Simulation summary

Task: estimate the PBEsol result for Lu3As2S (space group #164).
Answer: B0 92 GPa

Q: What does HISS give for WRh2 (space group Cmcm)?
A: The N(E) within ~0.2 eV of EF is 0.527 states/eV per atom.

Q: What does HSE06 give for 2H-molybdenum ditelluride (space group #194) (-3% biaxial strain in the (0001) plane)?
A: The computed smallest valence-to-conduction band gap at the same k-point is 1.618 eV.
Experimentally, unstrained MoTe2 (P63/mmc) has a smallest direct gap of 1.03 eV (room-temperature photoluminescence).

Task: estimate the r²SCAN+rVV10 result for SrIn2I4 (space group C2/m) (-2.4% biaxial strain in the (010) plane).
Answer: lowest zone-center optical phonon frequency (negative if imaginary) 24.83 cm^-1

Task: estimate the SevenNet-l3i5 (machine-learned potential) result for Hg5Se2Te3 (space group R3m) (+1.5% uniaxial strain along [1-100], other dimensions held) (remark: without LO-TO splitting).
Answer: highest phonon wavenumber at q = 0 (without LO–TO splitting) 154 cm^-1

Task: estimate the r2SCAN result for HfZrCoNi (space group #38) (-1% biaxial strain in the (001) plane) (remark: without LO-TO splitting).
Answer: highest phonon wavenumber at q = 0 (without LO–TO splitting) 229 cm^-1

Task: estimate the r2SCAN result for NiPt5Co2 (space group #139).
Answer: formation energy per atom -0.14 eV per atom

Task: estimate the PBEsol result for BaBi2S3O3 (space group #8).
Answer: volume 21.4 Å³/atom

Task: estimate the PBEsol result for Sr2CdO3 (space group #44) (+0.8% biaxial strain in the (001) plane) (remark: without LO-TO splitting).
Answer: highest phonon wavenumber at q = 0 (without LO–TO splitting) 470 cm^-1

Task: estimate the LAK result for ordered K0.5Na0.5InSi (space group #99) (remark: doubtful: it includes the strain energy of another functional's geometry).
Answer: formation energy per atom 0.02 eV per atom

Task: estimate the HISS result for CoSnO2 (space group #194) (remark: without LO-TO splitting).
Answer: highest phonon wavenumber at q = 0 (without LO–TO splitting) 646 cm^-1

Task: estimate the r2SCAN result for tetragonal molybdenum dioxide.
Answer: volume 11.4 Å³/atom
When it is measured, the volume is 11.02 Å³/atom (diffraction).

Task: estimate the PBEsol result for InHgF3 (space group Pm-3m) (remark: without LO-TO splitting).
Answer: highest phonon wavenumber at q = 0 (without LO–TO splitting) 395 cm^-1

Q: What does vdW-DF3-opt2 give for cubic magnesium silicide (-1% uniaxial strain along [111])?
A: The energy relative to the unstrained structure is 0.747 meV atom⁻¹ and the uniaxial stress (tension positive) is -1.107 GPa.

Q: What does SevenNet-l3i5 (machine-learned potential) give for KNa2AuO2 (space group #58)?
A: The lowest zone-center optical phonon frequency (negative if imaginary) is 50.67 cm^-1.

Q: What does vdW-DF-cx give for ordered Mg0.5Hg0.5SnP2 (space group #82)?
A: The computed smallest valence-to-conduction band gap at the same k-point is 0.512 eV.